{"compound": "CuAgBa2Te2F2", "space_group": "P-4m2, tetragonal", "method": "SevenNet-l3i5 (machine-learned potential)", "lowest optical phonon at the zone centre (negative if imaginary) [cm⁻¹]": -44.50}
{"compound": "ZnAsSe", "space_group": "P-3m1, trigonal", "method": "PET-MAD-S 1.6 (machine-learned potential)", "remark": "without LO-TO splitting", "top optical phonon [cm-1]": 267}
{"compound": "Sn2CN4", "space_group": "Aea2", "method": "r2SCAN", "volume [Å³/atom]": 19}
{"compound": "ZnNaP", "space_group": "P-6m2, hexagonal", "method": "MS1", "remark": "doubtful", "mean electron mass [m_e]": 0.42}
{"compound": "In2Au3Sb5", "space_group": "R3m", "method": "PBEsol", "density [g/cm³]": 7.726, "mean distance to the nearest neighbour [Å]": 2.685, "lattice constant a [Å]": 4.467, "lattice constant c [Å]": 53.33, "mean distance from the Au site to its 4 nearest neighbours [Å]": 2.661}
{"compound": "RbICl2", "space_group": "P6_3/mmc, hexagonal", "method": "r2SCAN+D3(BJ)", "mean electronic relative permittivity": 2.493, "long-wavelength refractive index (mean over directions)": 1.579, "birefringence (extraordinary less ordinary index)": 0.431}
{"compound": "Nb3W3Mo3Mn2Fe", "space_group": "Imm2", "method": "SevenNet-0 (machine-learned potential)", "energy of formation [eV/atom]": -0.1}
{"compound": "Bi2CaO6", "space_group": "P-31m, trigonal", "method": "PBEsol", "volume [Å³/atom]": 15}
{"compound": "InNiIrSc", "space_group": "F-43m, cubic", "method": "optPBE-vdW", "volume [Å³/atom]": 17}
{"compound": "SnSr4Te5", "space_group": "R-3m, rhombohedral", "method": "HSE06", "theoretical smallest direct gap [eV]": 2.007, "hole mass (harmonic mean over directions) [m_e]": 1.356}
{"compound": "Ba3Rh6ZnCd2", "space_group": "C2/m", "method": "PET-OMat-S (machine-learned potential)", "shear modulus (Hill average) [GPa]": 20.63, "Young's modulus (Hill average) [GPa]": 55.40, "highest zone-centre vibration of the computed cell [cm⁻¹]": 210.8, "energy of mixing from BaRh2Zn and BaRh2Cd in the R-3m structure [meV/atom]": 6.116, "Poisson's ratio (Hill average)": 0.342, "longitudinal speed of sound in a polycrystal [km/s]": 3.493}
{"compound": "Ca2RhCuGa", "space_group": "Imm2", "system": "at 1 GPa", "method": "r2SCAN", "volume [Å³/atom]": 20}
{"compound": "MnIr2Ga", "space_group": "Fm-3m", "method": "rev-vdW-DF2", "net moment [μB/atom]": 1.0}
{"compound": "Al2Pt2LuMg", "space_group": "P-3m1, trigonal", "method": "HSE06", "density of states within about 0.2 eV of the Fermi level [states/eV per atom]": 0.367}
{"compound": "LuCoH6", "space_group": "R-3m", "method": "DD-RSH-CAM", "theoretical band gap [eV]": 3.0}
{"compound": "InZn2AgO4", "space_group": "I-42m, tetragonal", "method": "r2SCAN", "remark": "without LO-TO splitting", "top optical phonon [cm-1]": 576}
{"compound": "Ag2CdSnS4", "space_group": "Pm", "method": "HSE06", "energy of formation [eV/atom]": -0.4, "observed": "Ag2CdSnS4 (phase not stated): formation enthalpy -383.3 kJ/mol (298 K)"}
{"compound": "Hf6CO2", "space_group": "P-31m, trigonal", "method": "PBEsol", "remark": "without LO-TO splitting", "top optical phonon [cm-1]": 598}
{"compound": "ordered Mg0.5Hg0.5S", "space_group": "I4_1/amd, tetragonal", "method": "BEEF-vdW", "remark": "without LO-TO splitting", "top optical phonon [cm-1]": 251}
{"compound": "CaSeO4", "space_group": "Pmn2_1, orthorhombic", "method": "PET-OMat-S (machine-learned potential)", "bulk modulus [GPa]": 38}
{"compound": "PbSi7C8", "space_group": "F-43m, cubic", "method": "PBEsol", "hole mass (harmonic mean over directions) [m_e]": 0.728, "shear modulus (Hill average) [GPa]": 153.5, "Young's modulus (Hill average) [GPa]": 367.1, "elastic constant C11 [GPa]": 344.7, "elastic constant C12 [GPa]": 128.9}
{"compound": "Tl6AsPO8", "space_group": "P3, trigonal", "method": "PBEsol", "mean electronic relative permittivity": 4.744, "long-wavelength refractive index (mean over directions)": 2.178, "birefringence (extraordinary less ordinary index)": 0.055}
{"compound": "Mg2Fe", "space_group": "Cmcm, orthorhombic", "method": "PBEsol+DMFT", "largest lasting moment of a d shell in the paramagnet [μB]": 2.263, "largest instantaneous moment of a d shell [μB]": 2.525}
{"compound": "AuPt7", "space_group": "Fm-3m, cubic", "method": "BLYP", "remark": "doubtful: it includes the strain energy of another functional's geometry", "energy of formation [eV/atom]": 0.1}
{"compound": "MoZrN", "space_group": "P4/nmm, tetragonal", "system": "uniaxial strain ε = +1% along [110]", "method": "LDA", "density of states within about 0.2 eV of the Fermi level [states/eV per atom]": 0.431}
{"compound": "AlCuCoIr", "space_group": "F-43m, cubic", "method": "PET-OMat-S (machine-learned potential)", "energy of formation [eV/atom]": -0.3}
{"compound": "ordered Mo0.375W0.625", "space_group": "Cmmm, orthorhombic", "system": "in the unit cell of Ta3W5", "method": "r2SCAN", "density of states within about 0.2 eV of the Fermi level [states/eV per atom]": 0.438}
{"compound": "GaCrS3", "space_group": "Cmc2_1, orthorhombic", "method": "rVV10", "bulk modulus [GPa]": 48}
{"compound": "chalcopyrite MgSiP2", "space_group": "I-42d, tetragonal", "method": "PET-OMat-S (machine-learned potential)", "mean lattice thermal conductivity at 300 K [W/(m K)]": 16.67, "lattice thermal conductivity across the c axis at 300 K [W/(m K)]": 17.06, "lattice thermal conductivity along the c axis at 300 K [W/(m K)]": 15.89, "mean lattice thermal conductivity at 300 K with a single isotope of each element [W/(m K)]": 16.96}
{"compound": "CdRb2F2Cl2", "space_group": "I4/mmm, tetragonal", "system": "under 1.5 GPa", "method": "r2SCAN", "remark": "without LO-TO splitting", "top optical phonon [cm-1]": 349}
{"compound": "Y4ZnGa3", "space_group": "P4/mmm", "method": "BLYP", "volume [Å³/atom]": 24}
{"compound": "Cu2GeSe3", "space_group": "P31m, trigonal", "method": "PBEsol", "volume [Å³/atom]": 21, "observed": "Cu2GeSe3 (Cc): volume 21.48 Å³/atom (293 K, diffraction)"}